LDA gives AlMg₂Si₂ (Immm) (-0.8% uniaxial strain along [010]) an average volume per atom of 18 A^3/atom.
EAM (force field) gives Ag₂AlAu (P4/mmm) (remark: doubtful: it relaxed to a cell whose proportions differ from the given one's by over 8%) an average volume per atom of 17 A^3/atom.
PBEsol gives GeMgN₂ (Cm) an average volume per atom of 12 A^3/atom.
PBEsol gives Br₄CsLi₂Tl (I-42m) an average volume per atom of 32 A^3/atom.
MACE-MPA-0 (machine-learned potential) gives Co₂PuSi₂ (Fmmm) an average volume per atom of 15 A^3/atom.
HSE06 gives MoSe₄Sr (I4₁/amd) an average volume per atom of 33 A^3/atom.
SevenNet-0+D3(BJ) (machine-learned potential) gives PbZrO3 (R-3c) an average volume per atom of 14 A^3/atom. Measurements on PbZrO3 (Pbam) find a volume of 14.27 Å³/atom (100 K, diffraction).
LDA gives PtCo3Al4 (P4/mmm) (-0.75% uniaxial strain along [110]) an average volume per atom of 12 A^3/atom.
PET-OMat-S (machine-learned potential) predicts that CNNaO (R3m) has an average volume per atom of 15 A^3/atom. In the lab, CNNaO (R3m) shows a volume of 13.93 Å³/atom (diffraction).
PBEsol predicts that Mo₆Ni₇ (R-3m) (+3% uniaxial strain along [1-100]) has an average volume per atom of 13 A^3/atom.
HSE06+D3 predicts that Al₂Cl₂SSe (Pm) (+2.4% uniaxial strain along [010]) has an average volume per atom of 26 A^3/atom.
r2SCAN gives As₂BGaSi₄ (I-4) an average volume per atom of 19 A^3/atom.